DFT results

Q: What does AM05 give for BaCa2SrNb2O9 (#164) (remark: doubtful)?
A: The directional harmonic mean hole mass ⟨1/mh*⟩⁻¹ is 1.977 m₀.

Task: estimate the rigid-ion Morse (force field) result for clinopyroxene MgGeO3 (C2/c).
Answer: volume 11.6 Å^3/atom
Experiment gives it a volume of 10.88 Å³/atom (293 K, diffraction).